SrFeF6 (R-3) by PBEsol+U → calculated E_gap 0.00 eV
orthorhombic SrAgAl2Si (#44) by SG4 → calculated E_gap 0.00 eV
orthorhombic Mg2GaPN4 (#31), (001) plane strained biaxially by +1.6%, remaining dimensions unchanged by r²SCAN → calculated E_gap 2.87 eV
orthorhombic ZrTi5 (#65) by GGA-PBEsol → calculated E_gap 0.00 eV
Ag (Fm-3m) by optB88-vdW → calculated E_gap 0.00 eV [measured: band gap = 0 eV (a metal, no gap)]
rhombohedral ScAl3N4 (#160), +1.5% (0001) biaxial strain by HSE → calculated E_gap 4.20 eV
orthorhombic Zr2HfN3 (#71), in the Zr2NbN3 lattice by r²SCAN → calculated E_gap 0.00 eV
tetragonal NaSbTe2 (#99) by sX-LDA (remark: doubtful: the gap is so narrow that the bands may be crossed or inverted) → calculated E_gap 0.10 eV [measured: NaSbTe2 (alloy, Fm-3m): band gap = 0.47 eV]
tetragonal TaNi3 by r²SCAN → calculated E_gap 0.00 eV
orthorhombic W2CuPd3 (#25), in the W2PtPd3 lattice by HSE → calculated E_gap 0.00 eV
Hf6O (P-31m), on the lattice of Ti6O by r2SCAN-L → calculated E_gap 0.00 eV
monoclinic LaIn2BiTe2S2 (#10) by HSE → calculated E_gap 0.49 eV
orthorhombic SnPbGeSi (#24) by HSE → calculated E_gap 0.00 eV
tetragonal BaPt2As (#122), ε = -3% along [110], all other strain components zero by HISS → calculated E_gap 0.00 eV
orthorhombic La2O3 (#62) by GGA-PBEsol → calculated E_gap 2.38 eV [measured: La2O3 (P-3m1): band gap = 6.0 eV]
tetragonal SrAl2Po4 (#97) by HSE → calculated E_gap 1.47 eV
CsHgF (P4/nmm) by B3PW91 → calculated E_gap 1.79 eV
SrSbNO2 (Ima2) by evGW@r2SCAN → calculated E_gap 1.39 eV
MoBr6 (R-3), at 4 GPa by sX-LDA (remark: doubtful: the gap is so narrow that the bands may be crossed or inverted) → calculated E_gap 0.14 eV
rhombohedral ZnSnN2 (#166) by DSH → calculated E_gap 1.71 eV
monoclinic Sn2PtS4Se2 (#12), +0.5% (100) biaxial strain by rVV10 (remark: doubtful: the gap is so narrow that the bands may be crossed or inverted) → calculated E_gap 0.11 eV
triclinic MgZnSeS (#1), in the MgCdSeS lattice by HISS → calculated E_gap 2.88 eV
hexagonal BaCaO2 (#194) by HSE → calculated E_gap 4.28 eV
cubic CaYAuAg (#216) by HSE → calculated E_gap 0.00 eV